Simulation summary

1. Cs3KSe2 (space group P-4m2): PBEsol compression modulus 14 GPa
2. orthorhombic Li2BaGeSe2S2 (space group Fmm2): HSE06 (remark: without LO-TO splitting) maximum zone-center phonon frequency (no LO-TO splitting) 395 cm^-1
3. trigonal YInGa (space group P3m1): r2SCAN (remark: doubtful: it relaxed to a cell whose proportions differ from the given one's by over 8%) average DOS within approximately ±0.2 eV of the Fermi level 0.369 states/eV per atom, mean carrier speed at the Fermi energy 6.376 10⁵ m/s
4. trigonal TaPt2SSe5 (space group P3m1): r²SCAN+D3(BJ) lowest optical phonon frequency at Γ (imaginary shown as negative) 20.00 cm^-1
5. orthorhombic Zn3SeTe2 (space group Pmm2): TPSSh calculated bandgap 1.69 eV
6. cubic TaN (space group Pm-3m): LDA volume 12.2 Å3/atom [observed: TaN (P6/mmm): volume 11.28 Å³/atom (diffraction)]
7. trigonal Mg3Mn2HgSe6 (space group P3m1): r²SCAN+rVV10 (remark: not the ground state) magnetic moment 0.83 Bohr magnetons per atom
8. orthorhombic LaRh2Pt3 (space group Cmmm): r2SCAN a-axis lattice constant 5.326 Å, b lattice parameter 9.380 Å, lattice constant c 4.351 Å, density ρ 14.21 g/cm3, avg. NN distance rNN 2.738 Å
9. cubic NaLiAgBi (space group F-43m): PET-MAD-S 1.6 (machine-learned potential) volume 21.4 Å3/atom
10. cubic SrMgIn2 (space group Fm-3m): TPSS volume 27.5 Å3/atom
11. rhombohedral Ru2Pt3 (space group R-3m), +0.8% biaxial strain in the (0001) plane: r2SCAN volume 14.7 Å3/atom
12. trigonal PdNi2InSb (space group P3m1), at 5 GPa: AM05 average DOS within approximately ±0.2 eV of the Fermi level 0.504 states/eV per atom
13. orthorhombic SrAlAuS3 (space group Cmcm): PBEsol lowest optical phonon frequency at Γ (imaginary shown as negative) -33.38 cm^-1, average electronic part of the relative permittivity 7.142, long-wavelength index of refraction (isotropic average) 2.672
14. AlNb4 (space group I4/m), on the lattice of AlW4: optB86b-vdW average DOS within approximately ±0.2 eV of the Fermi level 1.001 states/eV per atom
15. trigonal BaVSbO6 (space group P312): r²SCAN+D3(BJ) directionally averaged hole effective mass (harmonic mean) 1.943 m_e
16. tetragonal AlZr2Sn (space group I4/mmm): LDA average DOS within approximately ±0.2 eV of the Fermi level 0.571 states/eV per atom, mean carrier speed at the Fermi energy 5.720 10⁵ m/s
17. tetragonal V2Mn (space group I4/mmm): HSE06 volume 12.0 Å3/atom
18. SbInF6 (space group R-3): PBEsol compression modulus 8 GPa
19. cubic CrAl4 (space group Im-3m): PBEsol+DMFT largest long-lived d-shell local moment in the paramagnetic state 0.091 Bohr magnetons, largest instantaneous d-shell magnetic moment 1.893 Bohr magnetons, m*/m_band 1.183
20. CaNi4O8 (space group R-3m), -1% uniaxial strain along [0001]: rev-vdW-DF2+U calculated bandgap 0.34 eV
21. orthorhombic YCoAl2 (space group Cmcm): MACE-MPA-0 (machine-learned potential) (remark: without LO-TO splitting) maximum zone-center phonon frequency (no LO-TO splitting) 317 cm^-1
22. hexagonal NaIrTe2 (space group P6_3/mmc): PBEsol (remark: without LO-TO splitting) maximum zone-center phonon frequency (no LO-TO splitting) 185 cm^-1
23. tetragonal MnPb2 (space group I4/mcm), +4.5% shear strain between [110] and [001]: LDA average DOS within approximately ±0.2 eV of the Fermi level 0.764 states/eV per atom, largest local magnetic moment (spin contribution) 3.539 Bohr magnetons
24. rhombohedral Rb2LuGaBr6 (space group R-3): r2SCAN volume 36.2 Å3/atom
25. hexagonal RbTlS2 (space group P-6m2): PBEsol+D3(BJ) ΔEf -0.69 eV atom⁻¹
26. AlIn3P2AsSb (space group P1), +2% uniaxial strain along [010], other dimensions held: LDA calculated smallest valence-to-conduction band gap at the same k-point 0.197 eV
27. tetragonal Ge3Si7 (space group I-4m2): PBEsol lowest optical phonon frequency at Γ (imaginary shown as negative) 73.92 cm^-1
28. orthorhombic RbKCl2F2 (space group Cmcm): r2SCAN highest phonon frequency at q = 0 for the cell used in the calculation 431.4 cm^-1, excess enthalpy over a mechanical mixture of I4/mmm RbClF and I4/mmm KClF 6.283 meV per atom
29. rhombohedral NaLuTe2 (space group R-3m), on the lattice of NaLaTe2: r2SCAN calculated smallest valence-to-conduction band gap at the same k-point 2.587 eV
30. BaPtGa3 (space group I4mm): vdW-DF2 volume 25.2 Å3/atom
31. RhPt5 (space group Cmmm), +1.5% biaxial strain in the (010) plane: LDA average DOS within approximately ±0.2 eV of the Fermi level 1.899 states/eV per atom
32. monoclinic Ba2SrCu6Al3 (space group C2/m): HISS+SOC volume 22.9 Å3/atom